Simulation summary

We ran evGW0@r2SCAN on scandium orthophosphate (P2<sub>1</sub>/c, #14) (on the lattice of ScSbO4) and found that its calculated VBM–CBM gap is 4.26 eV. Experimentally, unstrained ScPO4 (I41/amd) has an optical gap of 7.5 eV (powder, exciton peak in VUV luminescence excitation spectrum).
When CaNiOS (Cmc2<sub>1</sub>, #36) is calculated with HSE (remark: doubtful: it relaxed to a cell whose proportions differ from the given one's by over 8%), the calculated VBM–CBM gap is 0.00 eV.
We ran evGW@r2SCAN on 3R-CuO<sub>2</sub>Y and found that its calculated VBM–CBM gap is 4.73 eV. Experimentally, CuO2Y (phase not stated) has an optical gap of 3.5 eV.
We ran HSE06+D3 on CdS<sub>3</sub>Si (R-3, #148) (on the lattice of ZnSiS3) and found that its calculated VBM–CBM gap is 2.18 eV.
When AlBaCdPt<sub>2</sub> (I-4m2, #119) is calculated with HSEsol, the calculated VBM–CBM gap is 0.00 eV.
When Ca2Ag3Ga (Cm) is calculated with HSE, the calculated VBM–CBM gap is 0.00 eV.
When Sn7Ge3Pb2 (P3m1) is calculated with HSE, the calculated VBM–CBM gap is 0.00 eV.
When ZrSnO4 (Cmmm) is calculated with DD-RSH-CAM, the calculated VBM–CBM gap is 5.26 eV.